{"formula": "tetragonal Ba2TiPbO6", "sg": "#99", "xc": "GGA-PBEsol", "volume [Å³ per atom]": 14.4}
{"formula": "monoclinic BaSr2Sn3O6", "sg": "#5", "case": "-1.2% (001) biaxial strain", "xc": "DFT-LDA", "volume [Å³ per atom]": 16.5}
{"formula": "InGa3Te4", "sg": "P3m1", "case": "+1.5% uniaxial strain along [1-100]", "xc": "r²SCAN+D4", "volume [Å³ per atom]": 32.2}
{"formula": "rock-salt zirconium monocarbide", "sg": "#225", "case": "at a pressure of 5 GPa", "xc": "DFT-LDA", "volume [Å³ per atom]": 12.3, "experiment": "ZrC (Fm-3m) at ambient pressure: volume = 12.98 Å³/atom (298 K, diffraction)"}
{"formula": "tetragonal lithium indate", "sg": "#123", "case": "at a pressure of 10 GPa", "xc": "rev-vdW-DF2", "volume [Å³ per atom]": 9.8}
{"formula": "trigonal Sc2InN3", "sg": "#164", "case": "+2% (10-10) biaxial strain", "xc": "r2SCAN meta-GGA", "volume [Å³ per atom]": 12.1}
{"formula": "hexagonal LaC6", "sg": "#194", "xc": "MACE-MPA-0 (machine-learned potential)", "volume [Å³ per atom]": 10.8}
{"formula": "tetragonal Ba2TiSnO6", "sg": "#123", "case": "-0.75% (001) biaxial strain", "xc": "PET-OMat-S (machine-learned potential)", "volume [Å³ per atom]": 13.8}
{"formula": "hexagonal MgZn", "sg": "#187", "case": "-0.75% (0001) biaxial strain", "xc": "DFT-LDA", "volume [Å³ per atom]": 16.8}
{"formula": "tetragonal YCoGa5", "sg": "#123", "case": "at a pressure of 1.5 GPa", "xc": "r2SCAN meta-GGA", "volume [Å³ per atom]": 16.7}
{"formula": "LaPb2TaO6", "sg": "C2/m", "xc": "GGA-PBEsol", "volume [Å³ per atom]": 15.3}
{"formula": "tetragonal Sr2SnTiO6", "sg": "#123", "case": "relaxed from P4mm", "xc": "GGA-PBEsol", "volume [Å³ per atom]": 12.6}
{"formula": "monoclinic FeNi3B3", "sg": "#9", "case": "-0.8% (001) biaxial strain", "xc": "GGA-PBE", "volume [Å³ per atom]": 8.5}
{"formula": "half-Heusler TiPtSn", "case": "-3% (001) biaxial strain", "xc": "r2SCAN meta-GGA", "volume [Å³ per atom]": 19.2, "experiment": "unstrained TiPtSn (F-43m): volume = 19.48 Å³/atom (diffraction)"}
{"formula": "CSi2", "sg": "C2/m", "xc": "MEAM (force field)", "volume [Å³ per atom]": 13.3}
{"formula": "rhombohedral LN", "sg": "#161", "xc": "vdW-DF-cx", "volume [Å³ per atom]": 10.7, "experiment": "volume = 10.55 Å³/atom (diffraction)"}
{"formula": "hexagonal gallium(III) nitride", "xc": "GGA-PBEsol", "volume [Å³ per atom]": 11.4, "experiment": "volume = 11.52 Å³/atom (diffraction)"}
{"formula": "monoclinic TaCu", "sg": "#12", "case": "ε_[100] = -1.5%, uniaxial", "xc": "PET-OMat-S (machine-learned potential)", "volume [Å³ per atom]": 15.4}
{"formula": "tetragonal In2GaAs3", "sg": "#119", "case": "+2.4% (001) biaxial strain", "xc": "PBE+D3(BJ)", "volume [Å³ per atom]": 27.1}
{"formula": "rhombohedral MnRuO3", "sg": "#161", "case": "-2% (0001) biaxial strain", "xc": "CHGNet 0.3.0 (machine-learned potential)", "volume [Å³ per atom]": 10.9}
{"formula": "trigonal Al2NP", "sg": "#156", "case": "at a pressure of 10 GPa", "xc": "PET-OMAD-S+D3(BJ) (machine-learned potential)", "volume [Å³ per atom]": 13.5}
{"formula": "orthorhombic Re3B", "sg": "#63", "case": "at a pressure of 6 GPa", "xc": "r2SCAN meta-GGA", "volume [Å³ per atom]": 12.1, "experiment": "Re3B (Cmcm) at ambient pressure: volume = 12.21 Å³/atom (diffraction)"}
{"formula": "tetragonal Ba2La2MnO6", "sg": "#139", "xc": "GGA-PBEsol", "volume [Å³ per atom]": 16.4}
{"formula": "ilmenite cadmium metastannate", "case": "-1% (0001) biaxial strain", "xc": "PBEsol+D3", "volume [Å³ per atom]": 12.9}
{"formula": "zinc-blende cadmium(II) telluride", "xc": "PW91", "volume [Å³ per atom]": 35.8, "experiment": "volume = 34.01 Å³/atom (diffraction)"}
{"formula": "wurtzite indium(III) antimonide", "case": "ε_[1-100] = +1.6%, uniaxial", "xc": "GGA-PBE", "volume [Å³ per atom]": 36.4, "experiment": "unstrained InSb (F-43m): volume = 34.12 Å³/atom (diffraction)"}
{"formula": "monoclinic BaCoPtGa2", "sg": "#14", "xc": "GGA-PBE", "volume [Å³ per atom]": 21.8}
{"formula": "rock-salt indium(III) nitride", "sg": "#225", "case": "ε_[001] = -0.75%, uniaxial", "xc": "r2SCAN meta-GGA", "volume [Å³ per atom]": 12.6, "experiment": "unstrained InN (P63mc): volume = 15.39 Å³/atom (diffraction)"}
{"formula": "monoclinic IrCu2Al6", "sg": "#10", "xc": "r2SCAN meta-GGA", "volume [Å³ per atom]": 16.3}
{"formula": "orthorhombic CoNi2Si6", "sg": "#71", "case": "ε_[100] = -3%, uniaxial", "xc": "MACE-MPA-0 (machine-learned potential)", "volume [Å³ per atom]": 13.1}
{"formula": "trigonal Ga2AlN3", "sg": "#156", "case": "-0.8% (10-10) biaxial strain", "xc": "GGA-PBEsol", "volume [Å³ per atom]": 10.9}
{"formula": "tetragonal ScAlN2", "sg": "#141", "xc": "GGA-PBEsol", "volume [Å³ per atom]": 9.9}